{"compound": "Pd2MnSn", "space_group": "No. 225", "method": "AM05", "volume [Å³/atom]": 15.7, "experiment": "volume = 16.25 Å³/atom (diffraction)"}
{"compound": "cubic Laves phase GdAl2", "method": "PBE0", "volume [Å³/atom]": 20.5}
{"compound": "ZrCl3", "space_group": "P63/mcm", "method": "revTPSS", "remark": "it relaxed far from the starting structure", "volume [Å³/atom]": 40.3, "experiment": "ZrCl3 (C2/m): volume = 40.84 Å³/atom (diffraction)"}
{"compound": "LuAg2", "space_group": "I4/mmm", "method": "MACE-MPA-0 (a learned potential that was trained on PBE), at its own relaxed structure and not DFT's", "volume [Å³/atom]": 20.5}
{"compound": "full-Heusler Co2TiSn", "method": "r²SCAN0", "volume [Å³/atom]": 14.2, "experiment": "volume = 13.91 Å³/atom (diffraction)"}
{"compound": "CeRhIn5", "space_group": "No. 123", "method": "revTPSS", "volume [Å³/atom]": 22.7}
{"compound": "monoclinic tungsten dioxide", "method": "revTPSS", "volume [Å³/atom]": 11.2, "experiment": "volume = 11.09 Å³/atom (diffraction)"}
{"compound": "TlTaS3", "space_group": "Pnma", "method": "DFT-r2SCAN", "volume [Å³/atom]": 23.8, "experiment": "volume = 22.97 Å³/atom (diffraction)"}
{"compound": "RuGa2", "space_group": "Fddd", "method": "revPBE+D3", "volume [Å³/atom]": 13.8}
{"compound": "BaHgSe2", "space_group": "No. 26", "method": "HSE06+D3", "volume [Å³/atom]": 29.8, "experiment": "volume = 30.76 Å³/atom (153 K, diffraction)"}
{"compound": "A15 Nb3Ir", "method": "optB88-vdW", "volume [Å³/atom]": 17.2, "experiment": "volume = 16.92 Å³/atom (diffraction)"}
{"compound": "zircon-type neodymium vanadate", "method": "PBE+D3", "volume [Å³/atom]": 14.6, "experiment": "volume = 14.39 Å³/atom (diffraction)"}